Simulation summary

1. YSc2Au3 (space group P4/mmm): GGA-PBEsol elastic constant C33 162.0 GPa, elastic constant C44 41.19 GPa, Drude plasma energy (mean over directions) 4.931 eV, Drude plasma energy (in the basal plane) 5.465 eV, Drude plasma energy (along c) 3.634 eV, resistivity times mean free path, ρλ (mean over directions) 10.97 10⁻¹⁶ Ω m²
2. orthorhombic Nb5Cr (space group Cmmm, no. 65), under biaxial strain of -2.4% in the (010) plane: r²SCAN (remark: without LO-TO splitting) highest zone-center phonon 250 cm-1
3. tetragonal MnPd5 (space group P4/mmm, no. 123): GGA-PBEsol (remark: not the ground state) elastic constant C13 167.2 GPa, elastic constant C33 229.3 GPa, elastic constant C44 88.92 GPa, largest spin moment on one atom 3.771 μB, Poisson's ratio (Hill average) 0.356, longitudinal speed of sound in a polycrystal 4.839 km/s
4. Cu (space group Fm-3m): SCAN volume 11.4 Å³/atom [experiment: volume 11.60 Å³/atom (diffraction)]